DFT results

- rutile SnO2 (space group P42/mnm), -2.25% biaxial strain in the (100) plane: HSEsol calculated band gap 3.1 eV [expt.: unstrained SnO2 (P42/mnm): band gap 3.6 eV (bulk)]
- AlGaMgSe₂TeS (space group P1): GW (G₀W₀@r²SCAN) calculated band gap 3.3 eV
- ZnCoCa₂O₂S₂ (space group P3m1): WC calculated band gap 0.0 eV
- BiSr₂SbO₆ (space group R3̄), at a pressure of 4 GPa: N12 calculated band gap 2.4 eV
- Li₂HCl (space group R3̄m), under biaxial strain of +3% in the (0001) plane: HSE06@PBE calculated band gap 5.0 eV
- MnCrO₂F₂ (space group Cmmm): DFT (LDA) calculated band gap 0.0 eV
- PbBaPCl (space group R3m): r²SCANh calculated band gap 2.0 eV
- Y₄Ba₃O₉ (space group R3), under biaxial strain of -2.4% in the (0001) plane: DFT-HSE06 calculated band gap 5.0 eV [expt.: unstrained Y4Ba3O9 (R3): band gap 5.59 eV (powder, diffuse reflectance)]
- Y4HfZr3O14 (space group R-3m), on the lattice of Y4HfTi3O14: PBE0 calculated band gap 5.1 eV
- C₃HClTe₃ (space group P2₁/c), at a pressure of 4 GPa: HSE06+D3(BJ) calculated band gap 1.1 eV
- Nb₂Mg₄O₉ (space group P321), ordering with P321 symmetry, 50% of pairs unlike: DFT-HSE06 calculated band gap 1.6 eV
- SnHgNa₂S₂Te₂ (space group Fmm2): DFT-HSE06 calculated band gap 0.7 eV
- AgRu₄MoNb₂ (space group P4/mmm), under biaxial strain of -1% in the (001) plane: LDA (VWN) calculated band gap 0.0 eV
- Ga₅IrNb (space group P4/mmm), at a pressure of 15 GPa: MGGAC calculated band gap 0.0 eV
- Au₅Pu (space group P6/mmm): DFT-PBEsol calculated band gap 0.0 eV
- ZnHg₂Te₃ (space group P3̄m1): DFT (LDA) calculated band gap 0.0 eV
- CaLaAlS4 (space group P21/m): DFT-HSE06 calculated band gap 2.5 eV
- indium oxide (space group C2/m): SCAN+rVV10 calculated band gap 1.0 eV [expt.: In2O3 (Ia-3): band gap 2.6 eV (298 K, indirect)]
- Al₃ScC₃ (space group P6₃/mmc): DFT-HSE06 calculated band gap 0.7 eV
- Ni₄Pt₃Mn (space group P4/mmm), under biaxial strain of +0.5% in the (001) plane: DFT-r2SCAN (remark: not the ground state) calculated band gap 0.0 eV
- In₃As₂Sb (space group P3̄m1), +1.2% strain applied along the [0001] axis: MS-B86bl calculated band gap 0.0 eV
- Al₃InP₃As (space group P3m1): DFT-HSE06 calculated band gap 2.1 eV
- C10H6N2Se2 (space group P-1): r²SCANh calculated band gap 0.8 eV
- Ag2B2S3Se (space group C2), C2 order with 46% unlike pairs: SCAN (remark: doubtful: a label or description may not fit the structure that was computed) calculated band gap 2.2 eV
- Nb₂ScLuSi₂ (space group P2₁/m): HSE03 calculated band gap 0.0 eV
- chalcopyrite copper aluminum diselenide, +1% strain applied along the [001] axis: DFT-HSE06 calculated band gap 2.3 eV [expt.: unstrained CuAlSe2 (I-42d): band gap 2.65 eV]
- Ge₂ZnO₃ (space group P2₁/m): DFT-HSE06 calculated band gap 1.6 eV
- Ag₇W (space group I4/mmm): DFT-r2SCAN calculated band gap 0.0 eV
- BaSiP₂O₈ (space group C2/m), biaxially strained by -2.4% in the (001) plane, cell otherwise fixed: DFT-PBEsol calculated band gap 5.6 eV
- HgSb₂SeSCl₂ (space group Cm), under biaxial strain of -2% in the (100) plane: DD-RSH-CAM (remark: doubtful: the step to a band edge, which was taken from another method's bands, may not hold here) calculated band gap 1.7 eV
- Y2Zr2O7 (space group C2/m): DFT-HSE06 calculated band gap 6.0 eV
- CsGeTaS5 (space group P-1), at 3 GPa: DFT-HSE06 calculated band gap 1.5 eV [expt.: CsGeTaS5 (triclinic) at ambient pressure: band gap 1.99 eV]